DFT results

PET-MAD-S 1.6 (machine-learned potential) run on tetragonal Ca1 Ge1 Mg1 (P4/nmm, #129) finished: mean atomic volume = 23.5 Å³/atom
r2SCAN meta-GGA run on tetragonal In2 Na1 Sb1 Te2 (I-4m2, #119) finished: mean atomic volume = 37.5 Å³/atom
PET-OMAD-S (machine-learned potential) run on rhombohedral B2 Re1 (R-3m, #166), +1.6% biaxial strain parallel to (10-10) finished: mean atomic volume = 9.0 Å³/atom [expt.: unstrained B2 Re1 (P63/mmc): volume = 9.08 Å³/atom (diffraction)]
SCAN+rVV10 run on orthorhombic Ge2 Mo1 Nb3 Si2 (Pmm2, #25) finished: mean atomic volume = 15.9 Å³/atom
r2SCAN meta-GGA run on orthorhombic Ge1 P2 Zn1 (C222, #21) finished: mean atomic volume = 19.9 Å³/atom [expt.: Ge1 P2 Zn1 (I-42d): volume = 20.05 Å³/atom (diffraction)]
r2SCAN meta-GGA run on Mg5CdZn4Sn2 (I4/mmm), +1.6% biaxial strain in the (001) plane finished: mean atomic volume = 19.8 Å³/atom
r2SCAN meta-GGA run on MgSnN2 (I-42d), -2% uniaxial strain along [100] finished: mean atomic volume = 13.9 Å³/atom
SCAN+rVV10 run on tetragonal Se1 Ta2 (P4/nmm, #129) finished: mean atomic volume = 18.7 Å³/atom [expt.: volume = 18.67 Å³/atom (diffraction)]
HSE06 hybrid DFT run on tetragonal Pb3 S1 Se1 Te1 (I4mm, #107) finished: mean atomic volume = 30.9 Å³/atom
HSE06 hybrid DFT run on NiAs-type TiAs finished: mean atomic volume = 17.4 Å³/atom
GGA-PBEsol run on tetragonal Mo3 Pt2 W3 (P-4m2, #115) finished: mean atomic volume = 15.2 Å³/atom
MACE-MPA-0 (machine-learned potential) run on tetragonal Ca1 Sn2 Y1 (P4/mmm, #123) finished: mean atomic volume = 27.5 Å³/atom